DFT results

1. Ag₂PbGeTe₄ (Ama2), under biaxial strain of -0.8% in the (001) plane: AM05 E_strained − E_unstrained 0.516 meV per atom, mean in-plane stress σ∥ (positive = tensile) -0.322 GPa
2. MnFeB₈ (P2/m): revPBE calculated band-gap energy 0.0 eV
3. YNiGa₄ (Cmcm): GGA-PBE magnetic moment per atom 0.0 μ_B/atom
4. Ru₄Ge₃C (R3), +1% uniaxial strain parallel to [0001]: revTPSS V/N 13 Å³/atom
5. FeNi₃Si₈ (Cmmm): GGA-PBEsol V/N 13 Å³/atom
6. Cd₂Zn₂S₃Se (P3m1): Stillinger-Weber (force field) (remark: without LO-TO splitting) highest phonon wavenumber at q = 0 (without LO–TO splitting) 445 cm⁻¹
7. Sr₂TiSnO₆ (I4/m), -0.8% uniaxial strain parallel to [100]: MACE-MPA-0 (machine-learned potential) (remark: without LO-TO splitting) highest phonon wavenumber at q = 0 (without LO–TO splitting) 747 cm⁻¹
8. Sc₂AlN₃ (Immm), under biaxial strain of +0.5% in the (001) plane: r²SCAN calculated minimum vertical band gap 2.072 eV
9. cubic perovskite cesium lead bromide: WC CBM effective mass 0.19 m_e
10. SnSSe, 2D slab, under an in-plane biaxial strain of +3%: LDA calculated band-gap energy 1.0 eV
11. tin dioxide (Fd-3m): GGA-PBE V/N 30 Å³/atom [measured: SnO2 (P42/mnm): volume = 11.91 Å³/atom (diffraction)]
12. scheelite-type CaMoO4 (I41/a), -0.5% biaxial strain in the (001) plane: GGA-PBEsol E_strained − E_unstrained 0.342 meV per atom, mean in-plane stress σ∥ (positive = tensile) -0.879 GPa